DFT results

## orthorhombic FeCuNi₃ (space group #44)
PBEsol results
density: 9.165 g/cm³
mean distance to the nearest neighbour: 2.462 Å
lattice constant a: 2.475 Å
lattice constant b: 3.477 Å
lattice constant c: 12.44 Å
mean distance from the Cu site to its 12 nearest neighbours: 2.480 Å

## trigonal Mn₂Hg₂SeTe₃ (space group #156)
PBEsol results
density: 6.512 g/cm³
mean distance to the nearest neighbour: 2.678 Å
lattice constant a: 4.454 Å
lattice constant c: 14.44 Å
mean distance from the Mn site to its 4 nearest neighbours: 2.699 Å

## orthorhombic C₃H₅I₅NNb (space group #33)
r2SCAN+D3(BJ) results
density: 3.615 g/cm³
mean distance to the nearest neighbour: 1.720 Å
lattice constant a: 15.06 Å
lattice constant b: 10.40 Å
lattice constant c: 9.174 Å
mean distance from the I site to its first shell of neighbours: 2.720 Å

## rhombohedral Ti₂CrN (space group #160)
r²SCAN results
density: 5.159 g/cm³
mean distance to the nearest neighbour: 2.264 Å
lattice constant a: 2.958 Å
lattice constant c: 20.61 Å
mean distance from the Cr site to its 12 nearest neighbours: 2.888 Å

## Ag2CdSiSTe3 (space group Cm)
r²SCAN results
density: 5.534 g/cm³
mean distance to the nearest neighbour: 2.457 Å
lattice constant a: 8.575 Å
lattice constant b: 8.754 Å
lattice constant c: 7.440 Å
β of the conventional cell: 124.0 °

## tetragonal LiNbCoAl (space group #131)
r²SCAN results
density: 5.757 g/cm³
mean distance to the nearest neighbour: 2.591 Å

## cubic TlMnBr₃ (space group #221)
r²SCAN results
density: 5.605 g/cm³
mean distance to the nearest neighbour: 2.863 Å
lattice constant a: 5.288 Å
mean distance from the Br site to its 2 nearest neighbours: 2.644 Å
observed: TlMnBr3 (NH4CdCl3 type, Pnma): density = 5.73 g/cm³ (298 K, pycnometry)

## monoclinic CF₄ (space group #15)
r2SCAN+D3(BJ) results
density: 2.312 g/cm³
mean distance to the nearest neighbour: 1.324 Å
β of the conventional cell: 119.6 °

## monoclinic Hg₆S₂SeTe₃ (space group #12)
r²SCAN results
density: 9.510 g/cm³
mean distance to the nearest neighbour: 2.864 Å
lattice constant a: 7.108 Å
lattice constant b: 12.33 Å
lattice constant c: 7.279 Å
β of the conventional cell: 108.8 °

## hexagonal K₂UF₆ (space group #189)
PBEsol results
density: 5.229 g/cm³
mean distance to the nearest neighbour: 2.367 Å
lattice constant a: 6.545 Å
lattice constant c: 3.683 Å
mean distance from the K site to its 6 nearest neighbours: 2.714 Å
observed: density = 5.1 g/cm³ (β1, hexagonal, X-ray diffraction), a = 6.553, c = 3.749 Å (diffraction)

## orthorhombic C₅H₃Br₂N (space group #42)
r2SCAN+D3(BJ) results
density: 2.485 g/cm³
mean distance to the nearest neighbour: 1.297 Å
lattice constant a: 6.557 Å
lattice constant b: 15.89 Å
lattice constant c: 6.076 Å
mean distance from the Br site to its first shell of neighbours: 1.910 Å

## AlTe2 (space group P-1)
r2SCAN+D3(BJ) results
density: 4.722 g/cm³
mean distance to the nearest neighbour: 2.589 Å
lattice constant a: 4.160 Å
lattice constant b: 5.866 Å
lattice constant c: 8.389 Å
mean distance from the Te site to its first shell of neighbours: 2.676 Å

## LiNbIrTl (space group F-43m)
PBEsol results
density: 12.94 g/cm³
mean distance to the nearest neighbour: 2.745 Å
lattice constant a: 6.340 Å
mean distance from the Tl site to its 8 nearest neighbours: 2.745 Å

## cubic Cs₂KAsF₆ (space group #225)
PBEsol results
density: 4.214 g/cm³
mean distance to the nearest neighbour: 2.347 Å
lattice constant a: 9.199 Å
mean distance from the K site to its 6 nearest neighbours: 2.541 Å

## MgCoIrSn (space group F-43m), +1.5% biaxial strain in the (110) plane
PBEsol results
density: 10.87 g/cm³
mean distance to the nearest neighbour: 2.666 Å
shortest distance from Ir to its first shell of neighbours: 2.673 Å
longest distance from Ir to its first shell of neighbours: 2.716 Å
strain normal to the (110) plane: -1.252 %

## monoclinic C₉H₃Br₂NO₂S (space group #15)
r2SCAN+D3(BJ) results
density: 2.372 g/cm³
mean distance to the nearest neighbour: 1.340 Å
lattice constant a: 18.45 Å
lattice constant b: 5.920 Å
lattice constant c: 19.08 Å
β of the conventional cell: 110.3 °

## orthorhombic Ni₂MnFe (space group #25)
PBEsol results
density: 8.879 g/cm³
mean distance to the nearest neighbour: 2.442 Å
lattice constant a: 3.468 Å
lattice constant b: 3.547 Å
lattice constant c: 10.41 Å

## monoclinic Ag₃AsSSe₃ (space group #8)
PBEsol results
density: 5.852 g/cm³
mean distance to the nearest neighbour: 2.380 Å
lattice constant a: 8.796 Å
lattice constant b: 8.130 Å
lattice constant c: 6.864 Å
β of the conventional cell: 129.5 °

## orthorhombic Ag₉Cu (space group #47)
r²SCAN results
density: 10.25 g/cm³
mean distance to the nearest neighbour: 2.818 Å

## UNi4Zn (space group F-43m), +0.8% biaxial strain in the (001) plane
r²SCAN results
density: 11.34 g/cm³
mean distance to the nearest neighbour: 2.514 Å
shortest distance from Ni to its first shell of neighbours: 2.372 Å
longest distance from Ni to its first shell of neighbours: 2.444 Å
strain normal to the (001) plane: -0.921 %

## orthorhombic CoNiPd₄ (space group #38)
r²SCAN results
density: 10.79 g/cm³
mean distance to the nearest neighbour: 2.615 Å
lattice constant a: 4.475 Å
lattice constant b: 2.719 Å
lattice constant c: 13.74 Å
mean distance from the Co site to its 12 nearest neighbours: 2.699 Å

## monoclinic Rh₆PdCu (space group #12), C2/m ordering, 83% unlike pairs
r²SCAN results
density: 11.99 g/cm³
mean distance to the nearest neighbour: 2.647 Å
lattice constant a: 8.481 Å
lattice constant b: 11.38 Å
lattice constant c: 7.579 Å
β of the conventional cell: 116.6 °

## monoclinic Ag₂Cu₃NiSn₂ (space group #6)
r²SCAN results
density: 9.446 g/cm³
mean distance to the nearest neighbour: 2.652 Å
lattice constant a: 4.672 Å
lattice constant b: 4.412 Å
lattice constant c: 5.992 Å
β of the conventional cell: 90.08 °

## trigonal SnHf₂S₅Te (space group #156)
r2SCAN+D3(BJ) results
density: 6.028 g/cm³
mean distance to the nearest neighbour: 2.608 Å
lattice constant a: 3.586 Å
lattice constant c: 18.89 Å
mean distance from the Hf site to its 6 nearest neighbours: 2.637 Å